| Formula | Symmetry | System | Functional | Remark | Result | experiment |
|---|---|---|---|---|---|---|
| ordered Sc₀.₅In₀.₁₂₅Al₀.₂₅Ga₀.₁₂₅N | P2/m, monoclinic | uniaxially strained by +1% along [010] | r2SCAN+rVV10 | - | hole effective mass mh* harmonically averaged over directions 0.343 m_0 | - |
| TaFeP₂I₂ | P6̄m2, hexagonal | (0001) in-plane biaxial strain of +0.8% | PBE+D3(BJ) | - | cell length a 3.458 Å; lattice constant c 11.99 Å; ρ_calc 7.392 g/cm³; mean distance to the closest neighbouring atom 2.541 Å; shortest center-to-vertex distance in the Fe coordination polyhedron 2.289 Å; maximum first-shell bond length around iron 2.289 Å | - |
| ordered Ba₀.₅Sr₀.₅HfO₃ | Fm3̄m, cubic | - | PBE | - | mean atomic volume 14.6 Å3/atom | - |
| NaH₂AlCO₅ | Imma, orthorhombic | - | PBEsol | - | cell length a 5.593 Å; lattice parameter b 6.743 Å; lattice constant c 10.27 Å; ρ_calc 2.470 g/cm³; mean distance to the closest neighbouring atom 1.341 Å; shortest center-to-vertex distance in the Na coordination polyhedron 2.357 Å | a = 5.585, b = 6.759, c = 10.425 Å (diffraction, on the paper's own axes), density = 2.434 g/cm³ (dawsonite, X-ray cell) |
| NbFeTe₃ | P2₁/m, monoclinic | nonmagnetic calculation | PBE | - | DOS within ~0.2 eV of EF 0.902 states/eV per atom | - |
| CrCaF₄ | I4/mcm, tetragonal | spin-polarized, FM | HSE06 | - | highest spin magnetic moment among all atomic sites 3.717 μB | - |
| paraelectric antimony sulfoiodide | - | uniaxially strained by +2.4% along [010] | LDA | - | hole effective mass mh* harmonically averaged over directions 0.418 m_0; E_strained − E_unstrained 2.513 meV/atom; tension-positive uniaxial stress 1.216 GPa | - |
| CuPt-ordered InAs₀.₅Sb₀.₅ | - | under +3.6% shear between [11̄00] and [112̄0] | PBE | - | mean distance to the closest neighbouring atom 2.723 Å; shortest center-to-vertex distance in the Sb coordination polyhedron 2.813 Å; maximum first-shell bond length around antimony 2.872 Å | - |
| FeNi₃ | I4/mmm, tetragonal | - | PBEsol | - | net spin moment 1.12 μ_B/atom | FeNi3 (Cu3Au type, Pm-3m): saturation moment per atom = 1.2 μB (0 K, ordered state) |
| Ta₅Zr₃C₈ | R3̄m, rhombohedral | under uniaxial strain of +1.6% in the [0001] direction, other dimensions fixed | PBEsol | - | mean distance to the closest neighbouring atom 2.255 Å; shortest center-to-vertex distance in the Ta coordination polyhedron 2.235 Å; maximum first-shell bond length around tantalum 2.249 Å | - |
| Ni2CuSn | F-43m | at 1.5 GPa | PBEsol | - | DOS within ~0.2 eV of EF 0.540 states/eV per atom; mean Fermi speed 6.300 10⁵ m/s | - |
| potassium metaborate (KBO₂) | Fd3̄m, cubic | - | PBEsol | - | formation energy per atom -2.14 eV/atom | KBO2 (phase not stated): formation enthalpy = -995 kJ/mol (single crystal, 298.15 K, extrapolated from K2O-B2O3 mixtures of lower K2O content, solution calorimetry) |
| ordered Ge₀.₂₅Si₀.₇₅O₂ | C2, monoclinic | (100) in-plane biaxial strain of -0.8% | PBEsol | - | maximum first-shell bond length around germanium 1.743 Å; strain along the (100) plane normal 0.054 % | - |
| AlInO₃ | P6₃/mmc, hexagonal | (0001) in-plane biaxial strain of -1% | PBEsol | - | strain along the (0001) plane normal 0.866 % | - |
| SnSi2Ge3 | C222 | -1% biaxial strain in the (001) plane | GFN1-xTB (tight binding) | - | mean atomic volume 24.2 Å3/atom | - |
| cubic barium zirconate | Pm3̄m, cubic | (110) in-plane biaxial strain of -1.6% | PBE | - | calculated min. direct gap 3.282 eV | unstrained BaZrO3 (cubic perovskite, Pm-3m): smallest direct gap = 4.86 eV (UV-visible transmittance) |
| delafossite CuScO₂ | R3̄m, rhombohedral | 1.5 GPa | PBEsol | without LO-TO splitting | highest phonon wavenumber at q = 0 (without LO–TO splitting) 701 cm-1 | - |
| ordered W₀.₅Mo₀.₅O₃ | - | two-dimensional crystal, uniaxial Δa/a0 = +1.2%, with a the shortest lattice vector | HSE06@PBE | doubtful | electron affinity χ 6.50 eV | - |
| AlB₂As₃ | P3m1, trigonal | - | LDA | - | DOS within ~0.4 eV of EF 0.234 states/eV per atom | - |
| Cd2Zn2S3Se | P3m1 | +3.6% uniaxial strain along [1-100] | HSE06@PBE | - | calculated band gap 1.55 eV | - |
| ordered Sn₀.₂₅Si₀.₂₅Ge₀.₅ | Pmm2, orthorhombic | - | LDA | - | θD from the mean sound velocity 344.9 K | - |
| V₆Na₃N₁₁ | P4bm, tetragonal | 2.5 GPa | PBEsol | - | cell length a 10.34 Å; lattice constant c 4.930 Å; ρ_calc 3.329 g/cm³; mean distance to the closest neighbouring atom 1.897 Å; shortest center-to-vertex distance in the Na coordination polyhedron 2.614 Å; maximum first-shell bond length around sodium 3.236 Å | - |
| GaBAsP | R3m, rhombohedral | uniaxially strained by +1.5% along [11̄00] | rev-vdW-DF2 | - | wavenumber of the lowest-lying optical phonon at the Brillouin zone centre (negative if imaginary) 96.43 cm-1 | - |
| RuNiCo | Imm2 | - | r2SCAN | - | DOS within ~0.2 eV of EF 1.215 states/eV per atom; mean Fermi speed 2.515 10⁵ m/s | - |
| lithium arsenide (Li₃As) | P6/mmm, hexagonal | - | GW (G₀W₀@PBE) | - | calculated band gap 1.95 eV | - |
| GeSi2O6 | C2 | - | r2SCANh | - | calculated band gap 6.43 eV | - |
| LiAg2Al2 | P4/nmm | - | PBEsol | doubtful | DOS within ~0.2 eV of EF 0.460 states/eV per atom | - |
| ZnSbBiS | P4/nmm, tetragonal | 3 GPa | r2SCAN | - | cell length a 4.509 Å; lattice constant c 9.145 Å; ρ_calc 7.648 g/cm³; mean distance to the closest neighbouring atom 2.733 Å; average distance from the S site to its 4 nearest neighbors 2.647 Å | - |
| PtNi4Zn5 | C2/m | -3% uniaxial strain along [100] | PBE | - | tension-positive uniaxial stress -3.097 GPa | - |
| wurtzite H₄NF | - | (0001) in-plane biaxial strain of -0.5% | LDA | - | static εr 3.8 | - |
| CsCl-type ZnEr | - | - | PBEsol | - | ρ_calc 8.971 g/cm³; mean distance to the closest neighbouring atom 3.036 Å; cell length a 3.505 Å; average distance from the Er site to its 8 nearest neighbors 3.036 Å | a = 3.532 Å (CsCl type, 298 K) |
| Al₂MnMoHf₂ | Amm2, orthorhombic | (010) in-plane biaxial strain of +1% | PBE | - | maximum first-shell bond length around molybdenum 3.076 Å; strain along the (010) plane normal -0.708 % | - |